Relaxed structures from a DFT study of Sc on C's site in C (Fd-3m)

They can include metastable forms and reference structures, such as a clean host or a free molecule. Learned potentials proposed many of the starting structures, and made any amorphous part.

A periodic cell (C127Sc, net moment 1 μB), relaxed in HSE06:
128
Lattice="7.1195 -7.1195 0 7.1195 0 7.1195 0 -7.1195 7.1195" pbc="T T T"
Sc 7.222 -6.805 0.575
C 4.868 -3.97 1.334
C 3.144 -2.247 1.323
C 1.537 -0.577 1.458
C 6.467 -5.478 1.606
C 7.611 -8.474 2.239
C 3.991 -4.886 2.228
C 2.231 -3.121 2.221
C 5.75 -6.627 2.278
C 6.694 -7.549 3.117
C 8.469 -5.783 3.121
C 3.11 -4.005 3.115
C 1.34 -2.243 3.127
C 4.896 -2.222 3.107
C 3.142 -0.438 3.131
C 4.862 -5.775 3.15
C 6.683 -3.966 3.151
C 7.572 -10.237 4.003
C 9.35 -8.455 4.006
C 5.795 -8.449 3.997
C 3.998 -6.673 4.012
C 7.575 -6.668 4.007
C 2.224 -4.898 4.004
C 5.782 -4.887 4.021
C 4.004 -3.117 4.002
C 6.685 -9.342 4.889
C 4.903 -7.563 4.891
C 8.463 -7.564 4.894
C 3.122 -5.795 4.889
C 6.681 -5.783 4.897
C 10.247 -5.786 4.893
C 1.331 -3.998 4.883
C 4.891 -4.012 4.897
C 8.467 -4.008 4.892
C 6.683 -2.266 4.85
C 3.111 -2.23 4.891
C 4.868 -0.449 4.855
C 7.584 -12.007 5.772
C 5.793 -10.231 5.781
C 9.344 -10.238 5.783
C 4.015 -8.454 5.78
C 7.571 -8.453 5.782
C 11.112 -8.463 5.771
C 2.235 -6.668 5.777
C 5.79 -6.675 5.782
C 9.35 -6.674 5.781
C 4.003 -4.901 5.786
C 7.572 -4.896 5.781
C 5.782 -3.135 5.772
C 6.472 -0.72 6.367
C 1.421 -5.713 6.6
C 6.687 -11.115 6.674
C 4.904 -9.343 6.669
C 8.461 -9.343 6.672
C 3.128 -7.568 6.67
C 6.682 -7.564 6.67
C 10.236 -7.566 6.668
C 4.9 -5.787 6.672
C 8.462 -5.785 6.67
C 12.025 -5.794 6.679
C 3.122 -4.003 6.68
C 6.681 -4.012 6.668
C 10.247 -4.008 6.671
C 4.862 -2.265 6.661
C 8.47 -2.237 6.668
C 12.87 -8.512 7.512
C 5.761 -11.959 7.585
C 9.355 -12.011 7.553
C 4.009 -10.232 7.561
C 7.571 -10.229 7.564
C 11.118 -10.247 7.557
C 2.272 -8.484 7.573
C 5.791 -8.453 7.56
C 9.349 -8.454 7.56
C 4.011 -6.676 7.561
C 7.571 -6.675 7.56
C 11.124 -6.673 7.558
C 5.79 -4.898 7.559
C 9.351 -4.896 7.559
C 7.575 -3.123 7.553
C 10.245 -9.343 8.448
C 4.904 -7.564 8.449
C 8.462 -7.564 8.45
C 12.018 -7.55 8.435
C 6.682 -5.786 8.449
C 4.903 -4.006 8.448
C 8.463 -4.009 8.449
C 6.694 -2.233 8.434
C 8.466 -11.114 8.454
C 6.681 -9.339 8.451
C 3.128 -5.786 8.452
C 10.236 -5.783 8.451
C 11.134 -12.015 9.338
C 5.784 -10.217 9.348
C 9.356 -10.229 9.34
C 12.914 -10.233 9.334
C 4.014 -8.455 9.34
C 7.572 -8.454 9.338
C 11.138 -8.451 9.336
C 5.791 -6.675 9.337
C 9.349 -6.676 9.339
C 7.571 -4.897 9.338
C 9.39 -13.809 9.366
C 7.575 -11.952 9.398
C 10.248 -11.123 10.229
C 8.466 -9.343 10.228
C 12.03 -9.34 10.225
C 6.681 -7.566 10.224
C 10.245 -7.563 10.228
C 4.904 -5.785 10.228
C 8.461 -5.787 10.228
C 6.685 -4.005 10.227
C 11.128 -13.796 11.116
C 9.358 -12.013 11.124
C 12.913 -12.016 11.116
C 7.575 -10.235 11.12
C 11.136 -10.233 11.117
C 5.784 -8.462 11.103
C 9.355 -8.455 11.114
C 7.572 -6.68 11.114
C 12.029 -11.124 12.009
C 10.248 -9.345 12.008
C 8.465 -7.57 12
C 6.687 -5.79 12
C 12.882 -13.821 12.844
C 7.576 -8.514 12.837
C 11.139 -12.016 12.9
C 9.358 -10.24 12.898

A periodic cell (C127Sc, charge -1), relaxed in HSE06:
128
Lattice="7.1195 -7.1195 0 7.1195 0 7.1195 0 -7.1195 7.1195" pbc="T T T"
C 4.867 -3.975 1.326
C 3.138 -2.246 1.324
C 1.52 -0.61 1.496
C 6.467 -5.562 1.56
C 7.594 -8.481 2.249
C 3.994 -4.891 2.227
C 2.226 -3.12 2.223
C 5.746 -6.644 2.265
C 6.681 -7.559 3.117
C 4.867 -5.792 3.143
C 8.455 -5.786 3.117
C 3.113 -4.005 3.112
C 6.685 -3.976 3.142
C 1.329 -2.245 3.132
C 4.896 -2.222 3.11
C 3.138 -0.436 3.133
C 7.568 -10.234 4.002
C 5.788 -8.453 4.003
C 9.345 -8.455 4.008
C 4.003 -6.672 4.005
C 7.565 -6.673 4.005
C 2.227 -4.894 3.996
C 5.781 -4.891 4.013
C 4.004 -3.115 4.003
C 6.678 -9.345 4.893
C 4.898 -7.564 4.893
C 8.457 -7.564 4.895
C 3.14 -5.794 4.87
C 6.677 -5.784 4.896
C 10.237 -5.786 4.893
C 1.33 -3.984 4.871
C 4.897 -4.008 4.895
C 8.457 -4.006 4.893
C 6.685 -2.255 4.863
C 3.112 -2.224 4.893
C 4.867 -0.439 4.863
C 7.598 -11.986 5.754
C 5.788 -10.235 5.785
C 9.346 -10.229 5.781
C 4.009 -8.454 5.783
C 7.565 -8.454 5.784
C 11.113 -8.459 5.778
C 2.262 -6.652 5.752
C 5.787 -6.675 5.783
C 9.344 -6.675 5.784
C 4.012 -4.894 5.781
C 7.565 -4.896 5.784
C 5.781 -3.126 5.779
C 1.535 -5.611 6.499
C 6.468 -0.672 6.451
C 6.683 -11.121 6.679
C 4.898 -9.345 6.673
C 8.457 -9.342 6.673
C 3.125 -7.564 6.673
C 6.677 -7.565 6.672
C 10.233 -7.566 6.672
C 4.9 -5.785 6.672
C 8.457 -5.785 6.672
C 12.013 -5.792 6.679
C 3.14 -3.982 6.681
C 6.676 -4.008 6.671
C 10.237 -4.006 6.673
C 4.867 -2.255 6.68
C 8.455 -2.23 6.674
Sc 7.464 -13.78 7.55
C 9.381 -11.984 7.54
C 12.866 -8.497 7.533
C 5.747 -11.974 7.594
C 4.002 -10.232 7.566
C 7.566 -10.232 7.564
C 11.123 -10.237 7.559
C 2.258 -8.483 7.584
C 5.787 -8.454 7.563
C 9.344 -8.454 7.563
C 4.009 -6.675 7.562
C 7.565 -6.675 7.562
C 11.121 -6.675 7.563
C 5.787 -4.896 7.562
C 9.344 -4.896 7.562
C 7.566 -3.118 7.561
C 12.013 -7.56 8.447
C 6.681 -2.23 8.446
C 8.456 -11.121 8.451
C 6.677 -9.342 8.453
C 10.237 -9.344 8.451
C 4.9 -7.565 8.452
C 8.457 -7.565 8.453
C 3.124 -5.786 8.451
C 6.677 -5.785 8.452
C 10.233 -5.784 8.453
C 4.899 -4.005 8.452
C 8.457 -4.007 8.452
C 11.128 -12.016 9.341
C 5.781 -10.224 9.346
C 9.345 -10.233 9.342
C 12.908 -10.235 9.34
C 4.011 -8.455 9.343
C 7.565 -8.454 9.341
C 11.126 -8.453 9.341
C 5.787 -6.675 9.341
C 9.344 -6.675 9.342
C 7.565 -4.896 9.341
C 9.377 -13.816 9.37
C 7.544 -11.974 9.383
C 10.238 -11.125 10.232
C 8.457 -9.345 10.232
C 12.02 -9.343 10.23
C 6.676 -7.566 10.229
C 10.237 -7.564 10.232
C 4.898 -5.786 10.232
C 8.457 -5.785 10.23
C 6.678 -4.006 10.232
C 11.122 -13.798 11.119
C 9.345 -12.015 11.123
C 12.908 -12.017 11.123
C 7.562 -10.235 11.122
C 11.127 -10.235 11.122
C 5.781 -8.459 11.111
C 9.345 -8.454 11.121
C 7.566 -6.677 11.119
C 12.02 -11.127 12.014
C 10.237 -9.345 12.013
C 8.456 -7.563 12.008
C 6.683 -5.792 12.008
C 12.867 -13.827 12.861
C 11.126 -12.017 12.904
C 9.345 -10.237 12.903
C 7.544 -8.496 12.861

A periodic cell (C127Sc, charge +3, net moment 2 μB), relaxed in HSE06:
128
Lattice="7.1195 -7.1195 0 7.1195 0 7.1195 0 -7.1195 7.1195" pbc="T T T"
C 3.129 -2.224 1.339
C 4.857 -3.946 1.356
C 1.508 -0.572 1.473
C 6.487 -5.446 1.651
C 7.568 -8.445 2.228
C 3.986 -4.867 2.23
C 2.221 -3.102 2.219
C 5.769 -6.619 2.279
C 6.687 -7.533 3.129
C 8.463 -5.758 3.136
C 3.105 -3.984 3.113
C 1.343 -2.224 3.127
C 4.884 -2.202 3.105
C 3.128 -0.436 3.126
C 4.857 -5.742 3.152
C 6.657 -3.939 3.159
C 7.559 -10.217 4
C 5.788 -8.435 4.003
C 9.34 -8.436 4.004
C 4 -6.662 4.008
C 7.571 -6.65 4.014
C 2.221 -4.878 3.996
C 5.776 -4.867 4.025
C 3.997 -3.097 4
C 6.656 -2.256 4.841
C 4.857 -0.453 4.848
C 6.681 -9.324 4.893
C 4.901 -7.545 4.894
C 8.458 -7.545 4.898
C 3.129 -5.759 4.874
C 6.676 -5.764 4.9
C 10.245 -5.77 4.897
C 1.343 -3.971 4.873
C 4.884 -3.992 4.895
C 8.465 -3.992 4.894
C 3.105 -2.211 4.886
C 7.568 -11.989 5.772
C 5.788 -10.213 5.781
C 9.34 -10.213 5.78
C 4.012 -8.439 5.778
C 7.566 -8.433 5.784
C 11.106 -8.448 5.769
C 2.239 -6.671 5.77
C 5.787 -6.657 5.784
C 9.348 -6.656 5.783
C 4.004 -4.881 5.783
C 7.569 -4.88 5.782
C 5.776 -3.122 5.77
C 6.487 -0.749 6.349
C 1.509 -5.623 6.526
C 4.857 -2.249 6.644
C 6.687 -11.088 6.684
C 4.901 -9.323 6.671
C 8.458 -9.319 6.672
C 3.129 -7.547 6.67
C 6.678 -7.545 6.672
C 10.232 -7.55 6.667
C 4.899 -5.769 6.672
C 8.458 -5.769 6.671
C 12.019 -5.786 6.688
C 3.129 -3.971 6.661
C 6.676 -3.998 6.667
C 10.245 -3.995 6.672
C 8.464 -2.234 6.66
C 12.888 -8.496 7.521
C 2.24 -8.448 7.546
Sc 7.127 -13.776 7.558
C 9.359 -11.986 7.573
C 5.768 -11.937 7.598
C 4 -10.209 7.555
C 7.571 -10.202 7.567
C 11.12 -10.225 7.564
C 5.787 -8.433 7.56
C 9.348 -8.434 7.561
C 4.01 -6.657 7.56
C 7.567 -6.657 7.559
C 11.119 -6.657 7.56
C 5.787 -4.881 7.559
C 9.348 -4.88 7.558
C 7.571 -3.112 7.552
C 10.245 -9.32 8.447
C 4.899 -7.546 8.447
C 8.458 -7.545 8.448
C 12.019 -7.529 8.432
C 3.129 -5.767 8.449
C 6.678 -5.77 8.447
C 4.901 -3.991 8.448
C 8.458 -3.995 8.447
C 6.687 -2.227 8.435
C 8.464 -11.08 8.459
C 6.676 -9.316 8.453
C 10.232 -5.765 8.452
C 9.358 -13.763 9.349
C 11.131 -11.995 9.341
C 5.776 -10.192 9.349
C 9.361 -10.206 9.343
C 12.907 -10.221 9.338
C 4.004 -8.433 9.336
C 7.569 -8.435 9.337
C 11.141 -8.435 9.338
C 5.787 -6.658 9.335
C 9.348 -6.659 9.336
C 7.566 -4.881 9.336
C 7.595 -11.925 9.41
C 10.247 -11.105 10.231
C 8.465 -9.323 10.225
C 12.028 -9.325 10.227
C 6.676 -7.55 10.218
C 10.245 -7.544 10.223
C 4.901 -5.769 10.226
C 8.458 -5.77 10.222
C 6.681 -3.991 10.226
C 11.119 -13.772 11.111
C 9.36 -11.993 11.13
C 12.907 -11.999 11.116
C 7.583 -10.217 11.119
C 11.135 -10.217 11.119
C 5.776 -8.447 11.094
C 9.36 -8.441 11.108
C 7.571 -6.665 11.105
C 12.027 -11.109 12.011
C 10.246 -9.329 12.007
C 8.464 -7.557 11.983
C 6.687 -5.782 11.99
C 12.888 -13.815 12.84
C 7.595 -8.509 12.828
C 11.142 -11.999 12.901
C 9.36 -10.228 12.896

A periodic cell (C127Sc, charge -2, net moment 1 μB), relaxed in HSE06:
128
Lattice="7.1195 -7.1195 0 7.1195 0 7.1195 0 -7.1195 7.1195" pbc="T T T"
C 4.865 -3.973 1.327
C 3.138 -2.245 1.323
C 1.523 -0.612 1.505
C 6.467 -5.564 1.555
C 7.595 -8.48 2.248
C 3.994 -4.89 2.226
C 2.225 -3.12 2.224
C 5.746 -6.646 2.261
C 6.684 -7.557 3.113
C 4.867 -5.794 3.14
C 8.454 -5.788 3.115
C 3.113 -4.005 3.111
C 6.687 -3.975 3.14
C 1.327 -2.245 3.133
C 4.897 -2.222 3.111
C 3.141 -0.434 3.134
C 7.57 -10.234 4.002
C 5.786 -8.453 4.002
C 9.345 -8.455 4.008
C 4.004 -6.671 4.003
C 7.566 -6.673 4.003
C 2.226 -4.894 3.996
C 5.781 -4.892 4.011
C 4.005 -3.115 4.002
C 6.678 -9.344 4.892
C 4.898 -7.565 4.891
C 8.457 -7.565 4.894
C 3.143 -5.796 4.869
C 6.677 -5.785 4.894
C 10.238 -5.786 4.893
C 1.329 -3.983 4.871
C 4.898 -4.008 4.894
C 8.458 -4.005 4.892
C 6.687 -2.256 4.864
C 3.113 -2.225 4.893
C 4.867 -0.437 4.865
C 7.598 -11.987 5.755
C 5.787 -10.235 5.785
C 9.346 -10.229 5.781
C 4.009 -8.453 5.784
C 7.565 -8.454 5.784
C 11.113 -8.46 5.779
C 2.261 -6.651 5.752
C 5.786 -6.675 5.783
C 9.344 -6.675 5.783
C 4.013 -4.895 5.78
C 7.566 -4.896 5.783
C 5.781 -3.126 5.779
C 1.535 -5.61 6.493
C 6.465 -0.672 6.452
C 6.683 -11.122 6.68
C 4.897 -9.345 6.671
C 8.457 -9.343 6.672
C 3.125 -7.562 6.672
C 6.677 -7.565 6.672
C 10.233 -7.566 6.671
C 4.899 -5.785 6.671
C 8.456 -5.785 6.671
C 12.012 -5.792 6.679
C 3.141 -3.984 6.682
C 6.677 -4.008 6.671
C 10.238 -4.004 6.673
C 4.865 -2.258 6.678
C 8.454 -2.228 6.673
Sc 7.475 -13.786 7.55
C 9.38 -11.986 7.539
C 12.865 -8.497 7.532
C 5.747 -11.973 7.595
C 4.001 -10.23 7.566
C 7.566 -10.232 7.565
C 11.121 -10.238 7.558
C 2.257 -8.481 7.585
C 5.786 -8.454 7.562
C 9.343 -8.455 7.563
C 4.008 -6.675 7.562
C 7.565 -6.675 7.562
C 11.12 -6.675 7.563
C 5.786 -4.896 7.562
C 9.343 -4.895 7.562
C 7.565 -3.118 7.56
C 12.012 -7.559 8.447
C 6.682 -2.228 8.445
C 8.454 -11.121 8.451
C 6.677 -9.341 8.454
C 10.238 -9.346 8.452
C 4.899 -7.564 8.454
C 8.456 -7.565 8.454
C 3.125 -5.787 8.451
C 6.678 -5.785 8.453
C 10.233 -5.784 8.453
C 4.897 -4.005 8.453
C 8.456 -4.006 8.453
C 11.128 -12.016 9.341
C 5.78 -10.224 9.346
C 9.343 -10.235 9.341
C 12.906 -10.235 9.339
C 4.011 -8.454 9.344
C 7.566 -8.454 9.342
C 11.126 -8.453 9.339
C 5.786 -6.675 9.343
C 9.344 -6.675 9.341
C 7.565 -4.896 9.341
C 9.377 -13.817 9.37
C 7.543 -11.976 9.38
C 10.238 -11.125 10.232
C 8.457 -9.345 10.233
C 12.019 -9.343 10.231
C 6.678 -7.566 10.23
C 10.238 -7.564 10.232
C 4.898 -5.785 10.234
C 8.457 -5.785 10.231
C 6.677 -4.005 10.233
C 11.122 -13.799 11.121
C 9.344 -12.015 11.123
C 12.906 -12.016 11.124
C 7.564 -10.235 11.122
C 11.127 -10.235 11.122
C 5.781 -8.458 11.113
C 9.344 -8.455 11.121
C 7.567 -6.677 11.122
C 12.019 -11.126 12.014
C 10.238 -9.344 12.013
C 8.454 -7.562 12.01
C 6.685 -5.794 12.013
C 12.865 -13.825 12.865
C 11.126 -12.017 12.906
C 9.343 -10.235 12.904
C 7.543 -8.494 12.864

A periodic cell (C127Sc, charge +1, net moment 2 μB), relaxed in HSE06 with forces of up to 0.12 eV/Å left:
128
Lattice="7.1195 -7.1195 0 7.1195 0 7.1195 0 -7.1195 7.1195" pbc="T T T"
C 4.861 -3.954 1.344
C 3.118 -2.213 1.324
C 1.402 -0.491 1.392
C 6.471 -5.53 1.626
C 7.573 -8.444 2.226
C 3.99 -4.873 2.23
C 2.22 -3.095 2.217
C 5.756 -6.648 2.276
C 6.68 -7.549 3.124
C 4.864 -5.765 3.146
C 8.46 -5.768 3.126
C 3.11 -3.981 3.107
C 1.328 -2.212 3.115
C 4.888 -2.203 3.105
C 3.118 -0.422 3.115
C 6.674 -3.953 3.15
C 7.564 -10.211 3.994
C 5.787 -8.441 4.007
C 9.339 -8.435 3.998
C 4.004 -6.664 4.005
C 7.565 -6.658 4.009
C 2.23 -4.875 3.986
C 5.78 -4.875 4.018
C 4.002 -3.097 3.999
C 6.68 -9.329 4.895
C 4.9 -7.552 4.896
C 8.456 -7.548 4.894
C 3.147 -5.764 4.862
C 6.677 -5.769 4.898
C 10.239 -5.773 4.896
C 1.348 -3.957 4.859
C 4.896 -3.99 4.893
C 8.46 -3.994 4.896
C 3.11 -2.204 4.884
C 6.674 -2.248 4.855
C 4.861 -0.441 4.856
C 7.598 -11.961 5.744
C 5.789 -10.221 5.786
C 9.35 -10.203 5.777
C 4.01 -8.442 5.783
C 7.565 -8.437 5.784
C 11.109 -8.447 5.776
C 2.268 -6.663 5.753
C 5.787 -6.66 5.785
C 9.344 -6.66 5.784
C 4.018 -4.877 5.779
C 7.566 -4.882 5.785
C 5.781 -3.115 5.777
C 6.474 -0.721 6.438
C 1.618 -5.546 6.45
C 6.69 -11.098 6.687
C 4.899 -9.33 6.675
C 8.459 -9.322 6.673
C 3.127 -7.553 6.676
C 10.232 -7.552 6.671
C 6.678 -7.549 6.673
C 4.902 -5.771 6.673
C 8.457 -5.771 6.673
C 12.011 -5.785 6.687
C 3.147 -3.96 6.666
C 6.677 -3.996 6.672
C 10.239 -3.994 6.675
C 4.864 -2.244 6.668
C 8.46 -2.224 6.67
Sc 7.301 -13.573 7.357
C 5.747 -11.953 7.606
C 9.388 -11.97 7.566
C 3.996 -10.21 7.564
C 7.57 -10.209 7.568
C 11.124 -10.223 7.566
C 12.875 -8.494 7.55
C 2.23 -8.446 7.569
C 5.786 -8.438 7.562
C 9.346 -8.438 7.564
C 4.01 -6.66 7.562
C 7.566 -6.66 7.562
C 11.118 -6.664 7.567
C 5.787 -4.882 7.563
C 9.344 -4.882 7.562
C 7.565 -3.107 7.56
C 12.014 -7.547 8.448
C 8.456 -3.992 8.45
C 8.456 -11.097 8.457
C 6.676 -9.323 8.455
C 10.239 -9.328 8.453
C 4.898 -7.549 8.451
C 8.457 -7.549 8.452
C 3.127 -5.773 8.456
C 6.677 -5.771 8.451
C 10.232 -5.769 8.454
C 4.9 -3.994 8.454
C 6.679 -2.222 8.452
C 9.349 -13.787 9.348
C 11.13 -12.001 9.345
C 9.351 -10.216 9.346
C 12.906 -10.225 9.343
C 3.999 -8.434 9.337
C 7.567 -8.439 9.341
C 11.13 -8.442 9.344
C 5.786 -6.66 9.34
C 9.345 -6.662 9.34
C 7.565 -4.882 9.339
C 7.566 -11.953 9.403
C 5.779 -10.202 9.35
C 10.241 -11.112 10.236
C 8.459 -9.329 10.232
C 12.022 -9.332 10.234
C 6.676 -7.553 10.225
C 10.239 -7.551 10.23
C 4.899 -5.773 10.232
C 8.459 -5.77 10.225
C 6.68 -3.993 10.232
C 11.115 -13.781 11.112
C 9.35 -12 11.129
C 12.908 -12.003 11.124
C 7.57 -10.221 11.123
C 11.13 -10.222 11.125
C 5.779 -8.448 11.105
C 9.351 -8.444 11.119
C 7.57 -6.666 11.112
C 12.023 -11.115 12.017
C 10.241 -9.334 12.014
C 8.456 -7.555 12
C 6.69 -5.785 12
C 12.866 -13.825 12.856
C 11.131 -12.003 12.906
C 9.35 -10.227 12.903
C 7.565 -8.501 12.855

A periodic cell (C127Sc, charge +2, net moment 3 μB), relaxed in HSE06 with forces of up to 0.14 eV/Å left:
128
Lattice="7.1195 -7.1195 0 7.1195 0 7.1195 0 -7.1195 7.1195" pbc="T T T"
C 3.129 -2.235 1.334
C 4.866 -3.971 1.351
C 1.439 -0.54 1.431
C 6.439 -5.542 1.623
C 7.571 -8.466 2.237
C 3.991 -4.889 2.232
C 2.224 -3.113 2.222
C 5.752 -6.675 2.274
C 6.681 -7.565 3.13
C 4.865 -5.775 3.149
C 8.459 -5.787 3.13
C 3.114 -3.997 3.111
C 6.67 -3.971 3.15
C 1.337 -2.233 3.125
C 4.892 -2.219 3.11
C 3.129 -0.443 3.126
C 7.564 -10.228 3.999
C 5.786 -8.457 4.011
C 9.343 -8.45 4.004
C 4.008 -6.681 4.007
C 7.566 -6.674 4.013
C 2.234 -4.889 3.989
C 5.782 -4.89 4.021
C 4.005 -3.112 4.003
C 6.681 -9.344 4.898
C 4.902 -7.566 4.899
C 8.458 -7.564 4.898
C 3.152 -5.775 4.862
C 6.679 -5.785 4.902
C 10.238 -5.786 4.898
C 1.355 -3.972 4.863
C 4.899 -4.004 4.896
C 8.46 -4.008 4.899
C 6.67 -2.259 4.862
C 3.114 -2.219 4.888
C 4.866 -0.46 4.862
C 7.592 -11.978 5.75
C 5.788 -10.235 5.787
C 9.353 -10.218 5.78
C 4.013 -8.457 5.785
C 7.566 -8.452 5.787
C 11.11 -8.46 5.78
C 2.274 -6.675 5.752
C 5.789 -6.675 5.788
C 9.345 -6.674 5.787
C 4.022 -4.89 5.781
C 7.567 -4.897 5.788
C 5.782 -3.129 5.781
C 1.618 -5.552 6.444
C 6.439 -0.732 6.434
C 6.69 -11.111 6.687
C 4.902 -9.344 6.677
C 8.46 -9.337 6.674
C 3.133 -7.565 6.678
C 6.68 -7.563 6.677
C 10.231 -7.566 6.674
C 4.905 -5.784 6.676
C 8.458 -5.785 6.676
C 12.006 -5.796 6.688
C 3.152 -3.971 6.666
C 6.679 -4.011 6.676
C 10.239 -4.008 6.677
C 4.865 -2.258 6.667
C 8.46 -2.239 6.678
Sc 7.389 -13.63 7.399
C 5.752 -11.976 7.588
C 9.394 -11.98 7.566
C 4.001 -10.228 7.562
C 7.57 -10.223 7.568
C 11.127 -10.235 7.572
C 2.241 -8.467 7.569
C 5.788 -8.452 7.565
C 9.345 -8.453 7.567
C 12.871 -8.503 7.566
C 4.015 -6.674 7.565
C 7.567 -6.674 7.565
C 11.116 -6.678 7.568
C 5.789 -4.896 7.566
C 9.345 -4.896 7.565
C 7.566 -3.122 7.565
C 8.456 -11.111 8.453
C 6.678 -9.337 8.457
C 10.237 -9.343 8.456
C 4.902 -7.564 8.455
C 8.458 -7.563 8.454
C 12.004 -7.562 8.453
C 3.133 -5.787 8.456
C 6.68 -5.785 8.455
C 10.231 -5.783 8.457
C 4.902 -4.008 8.457
C 8.458 -4.007 8.455
C 6.681 -2.24 8.456
C 11.131 -12.014 9.348
C 9.35 -10.232 9.349
C 12.906 -10.24 9.348
C 4.006 -8.451 9.342
C 7.568 -8.453 9.344
C 11.124 -8.458 9.349
C 5.788 -6.674 9.343
C 9.345 -6.676 9.344
C 7.566 -4.896 9.343
C 9.36 -13.797 9.357
C 7.568 -11.979 9.392
C 5.782 -10.218 9.351
C 10.24 -11.126 10.238
C 8.459 -9.343 10.234
C 12.02 -9.346 10.238
C 6.678 -7.566 10.227
C 10.237 -7.564 10.234
C 4.902 -5.786 10.235
C 8.46 -5.783 10.228
C 6.681 -4.008 10.235
C 11.12 -13.79 11.119
C 9.349 -12.014 11.13
C 12.908 -12.015 11.127
C 7.573 -10.235 11.126
C 11.128 -10.236 11.127
C 5.782 -8.46 11.109
C 9.35 -8.458 11.123
C 7.57 -6.678 11.114
C 12.022 -11.127 12.019
C 10.24 -9.347 12.018
C 8.456 -7.562 12.002
C 6.691 -5.796 12.002
C 12.871 -13.817 12.868
C 11.128 -12.015 12.906
C 9.349 -10.24 12.905
C 7.568 -8.502 12.87

A periodic cell (C127Sc, charge +2, net moment 1 μB), relaxed in HSE06 with forces of up to 0.20 eV/Å left:
128
Lattice="7.1195 -7.1195 0 7.1195 0 7.1195 0 -7.1195 7.1195" pbc="T T T"
C 3.122 -2.228 1.33
C 4.857 -3.959 1.354
C 1.423 -0.506 1.394
C 6.489 -5.463 1.665
C 7.585 -8.459 2.231
C 3.988 -4.881 2.235
C 2.222 -3.111 2.222
C 5.776 -6.638 2.286
C 6.693 -7.556 3.13
C 8.473 -5.779 3.136
C 3.105 -3.996 3.116
C 1.334 -2.231 3.123
C 4.884 -2.216 3.107
C 3.121 -0.439 3.119
C 4.862 -5.759 3.155
C 6.661 -3.956 3.163
C 7.566 -10.232 4.004
C 5.793 -8.451 4.008
C 9.341 -8.451 4.003
C 4.004 -6.678 4.012
C 7.574 -6.667 4.016
C 2.225 -4.893 4
C 5.779 -4.884 4.029
C 3.999 -3.112 4.004
C 6.661 -2.27 4.847
C 6.684 -9.341 4.898
C 4.904 -7.563 4.898
C 8.461 -7.561 4.899
C 3.134 -5.777 4.879
C 6.681 -5.781 4.904
C 10.246 -5.786 4.899
C 1.343 -3.987 4.878
C 4.888 -4.007 4.899
C 8.469 -4.008 4.898
C 3.105 -2.224 4.888
C 4.858 -0.463 4.851
C 7.576 -12.004 5.776
C 5.791 -10.23 5.788
C 9.344 -10.229 5.784
C 4.014 -8.455 5.784
C 11.108 -8.463 5.772
C 7.569 -8.45 5.788
C 2.25 -6.688 5.775
C 5.79 -6.673 5.788
C 9.35 -6.672 5.786
C 4.009 -4.896 5.787
C 7.572 -4.895 5.787
C 5.779 -3.137 5.776
C 6.493 -0.771 6.357
C 1.531 -5.638 6.528
C 6.688 -11.106 6.692
C 4.902 -9.34 6.677
C 8.461 -9.337 6.676
C 3.129 -7.569 6.678
C 6.681 -7.561 6.677
C 10.235 -7.566 6.672
C 4.902 -5.786 6.677
C 8.462 -5.785 6.675
C 12.013 -5.798 6.689
C 3.135 -3.987 6.668
C 6.681 -4.013 6.673
C 10.246 -4.008 6.677
C 4.863 -2.261 6.651
C 8.473 -2.245 6.67
Sc 7.112 -13.737 7.509
C 12.898 -8.511 7.53
C 9.369 -12.005 7.578
C 5.759 -11.945 7.611
C 3.999 -10.222 7.564
C 7.574 -10.22 7.573
C 11.124 -10.24 7.568
C 2.241 -8.463 7.569
C 9.351 -8.45 7.565
C 5.789 -8.449 7.564
C 4.011 -6.674 7.565
C 7.57 -6.673 7.564
C 11.122 -6.672 7.564
C 5.79 -4.896 7.564
C 9.35 -4.895 7.563
C 7.574 -3.125 7.558
C 12.027 -7.544 8.437
C 6.693 -2.238 8.447
C 8.467 -11.101 8.463
C 6.679 -9.333 8.457
C 10.249 -9.337 8.452
C 4.899 -7.562 8.453
C 8.462 -7.562 8.453
C 3.129 -5.787 8.46
C 6.681 -5.785 8.453
C 10.235 -5.78 8.457
C 4.904 -4.007 8.454
C 8.461 -4.008 8.453
C 11.133 -12.013 9.345
C 9.362 -10.224 9.347
C 12.912 -10.236 9.341
C 7.572 -8.451 9.342
C 11.145 -8.452 9.342
C 4.001 -8.448 9.339
C 5.788 -6.674 9.34
C 9.351 -6.674 9.341
C 7.569 -4.896 9.341
C 9.359 -13.798 9.353
C 7.601 -11.948 9.415
C 5.776 -10.207 9.354
C 10.249 -11.122 10.237
C 8.467 -9.339 10.23
C 12.032 -9.342 10.233
C 6.679 -7.567 10.224
C 10.249 -7.561 10.228
C 4.902 -5.786 10.231
C 8.461 -5.785 10.228
C 6.684 -4.007 10.232
C 11.118 -13.793 11.113
C 9.36 -12.012 11.133
C 12.91 -12.016 11.121
C 7.584 -10.233 11.124
C 11.138 -10.233 11.124
C 5.776 -8.463 11.098
C 9.363 -8.457 11.115
C 7.574 -6.682 11.111
C 12.03 -11.126 12.017
C 10.249 -9.346 12.013
C 8.467 -7.572 11.991
C 6.688 -5.801 11.995
C 12.879 -13.839 12.837
C 7.601 -8.524 12.839
C 11.139 -12.014 12.905
C 9.361 -10.243 12.902
